{"compound": "In2GaAl2Sb5", "space_group": "R3m", "system": "+1% uniaxial strain along [1-100]", "method": "DFT-PBE", "lattice parameter along the a axis [Å]": 4.547, "unit cell dimension c [Å]": 55.32, "D_calc [g/cm^3]": 4.872, "mean nearest-neighbour distance [Å]": 2.730, "smallest first-neighbour distance of gallium [Å]": 2.692, "maximum distance from Ga to its first-shell neighbors [Å]": 2.754}
{"compound": "LiCoF4", "space_group": "P21/c, No. 14", "system": "+2% uniaxial strain along [010]", "method": "DFT-PBE", "lattice parameter along the a axis [Å]": 5.479, "unit-cell edge length b [Å]": 4.831, "unit cell dimension c [Å]": 5.599, "D_calc [g/cm^3]": 3.492, "mean nearest-neighbour distance [Å]": 1.925, "smallest first-neighbour distance of fluorine [Å]": 1.838, "experiment": "LiCoF4 (P21/c): a = 5.447, c = 5.54 Å (Guinier X-ray powder diffraction, on the paper's own axes)"}
{"compound": "HfTiO4", "space_group": "Pmn21", "system": "-2.4% biaxial strain in the (010) plane", "method": "DFT-PBEsol", "lattice parameter along the a axis [Å]": 3.789, "unit-cell edge length b [Å]": 6.324, "unit cell dimension c [Å]": 9.002, "D_calc [g/cm^3]": 4.471, "mean nearest-neighbour distance [Å]": 1.870, "smallest first-neighbour distance of titanium [Å]": 1.768, "experiment": "unstrained HfTiO4 (Pbcn): density 7.21 g/cm³"}
{"compound": "cristobalite-type boron phosphate", "space_group": "I-4, No. 82", "method": "DFT-r2SCAN", "lattice parameter along the a axis [Å]": 4.355, "unit cell dimension c [Å]": 6.662, "D_calc [g/cm^3]": 2.781, "mean nearest-neighbour distance [Å]": 1.474, "smallest first-neighbour distance of boron [Å]": 1.464, "maximum distance from B to its first-shell neighbors [Å]": 1.464, "experiment": "a = 4.338, c = 6.651 Å (tetragonal, hydrothermally grown), density 2.807 g/cm³ (tetragonal, X-ray density, hydrothermally grown)"}